Crystal  Space group  Case  Theory  Volume [Å³ per atom]  experimental value
Ba2AsI  R-3m  -  r2SCAN meta-GGA  42.2  -
L12 AgPt3  Pm-3m  -1.6% [001] uniaxial strain  EAM (force field)  15.0  unstrained AgPt3 (Pm-3m): volume 14.83 Å³/atom (diffraction)
PbCdF6  R-3  -  DFT-LDA  13.5  -
2H-VTe2  P63/mmc  -  r2SCAN+D3(BJ)  25.9  VTe2 (C2/m): volume 24.47 Å³/atom (diffraction)
InB3PSb3  Pmm2  -  HSE06 hybrid DFT  20.5  -
Pd3O4  Cmmm  -  DFT (PBEsol)  12.2  -
ZrRb2Cl6  R-3  +1.2% (11-20) biaxial strain  r2SCAN+D3(BJ)-ATM  29.2  unstrained ZrRb2Cl6 (Fm-3m): volume 29.29 Å³/atom (diffraction)
Ca2ScTaO6  R-3  -  MS0  12.5  -
Mo2WVSi8  P4/mmm  -  HSE06 hybrid DFT  13.1  -
LuLa3O6  P3m1  pressurized to 10 GPa  HSE06 hybrid DFT  14.4  -
Al3GaSb3As  Pmm2  +1.5% (100) biaxial strain  SevenNet-l3i5 (machine-learned potential)  29.1  -
Al4Ir6FeMn  C2/m  -  HSE06 hybrid DFT  13.5  -
TiCu2F6  P-31m  -  r2SCAN meta-GGA  11.7  -
Bi4Se4IBr2Cl  Cm  -  rVV10  33.1  -
In2CdGeSbAs3  Cm  -  PET-OMat-S+D3(BJ) (machine-learned potential)  28.4  -
AcLi2BSe3S  Cm  -  SCAN0  20.8  -
SrPbC4N4S4  C2  -  SevenNet-l3i5 (machine-learned potential)  19.9  -
CaLaRu4P4  Cmmm  -  DFT-LDA  16.0  -
laitakarite (Bi4Se2S)  -  pressurized to 3 GPa  r2SCAN+D3(BJ)  27.9  -
HgO2  Pa-3  pressurized to 10 GPa  DFT (PBEsol)  12.6  HgO2 (Pbca) at ambient pressure: volume 14.62 Å³/atom (diffraction)
RbBeP  P-6m2  -  DFT-LDA  21.0  -
BiLu2SbO6  R3  -  PET-MAD-S 1.6 (machine-learned potential)  16.1  -
PdRb2F6  P-3m1  pressurized to 5 GPa  DFT (PBEsol)  14.2  PdRb2F6 (Fm-3m) at ambient pressure: volume 17.48 Å³/atom (diffraction)
ZrTiGe  I4/mmm  -  MACE-MPA-0 (machine-learned potential)  18.5  -
Li2NaSe9  Imm2  -  DFT-LDA  22.1  -
ruarsite (RuAsS)  -  -  DFT (PBEsol)  15.9  -
ScCsSSe  R3m  -  HSE06 hybrid DFT  27.6  -
In2Si2S3O3  P1  -2% [001] uniaxial strain  HSE06 hybrid DFT  17.1  -
RhLaP  I41md  -  r2SCAN meta-GGA  20.5  -
K2ZrCl2I4  C2/m  -  DFT (PBEsol)  35.9  -
NaHSeO4  I-4  -  SevenNet-l3i5 (machine-learned potential)  12.4  NaHSeO4 (P21/c): volume 13.01 Å³/atom (diffraction)
SrBa2S3  Immm  -  DFT (PBEsol)  30.0  -